Simulation summary

| compound | symmetry | case | experimental value | functional | remark | calculated electronic band gap [eV] |
|---|---|---|---|---|---|---|
| clinopyroxene MgGeO3 (001) | - | 7.7 Å thick film | bulk MgGeO3 (Pbca): optical gap = 5.68 eV (polycrystal, 295 K, diffuse reflectance) | HSEsol | doubtful: the cells may differ in a second way, such as a distortion that only some of them made, so their differences needn't come from the stated change | 3.38 |
| ScSbSe2Te | R3m, no. 160 | - | - | rev-vdW-DF2 | - | 0.52 |
| AlAu (010) | P2_1/m, no. 11 | 7.0 Å thick film | bulk AlAu (monoclinic B31, P21/m): band gap = 0 eV (metallic, no gap) | DFT (LDA) | - | 0.00 |
| ordered Si0.5Ge0.5 (001) | C2/c, no. 15 | 4.8-Å-thick slab passivated with hydrogen | Si0.5Ge0.5 (alloy, amorphous): optical gap = 1.43 eV (film, hydrogenated a-Si,Ge:H, about 50 at.% Ge, magnetron sputtered, Tauc plot) | r²SCAN+rVV10 | - | 2.14 |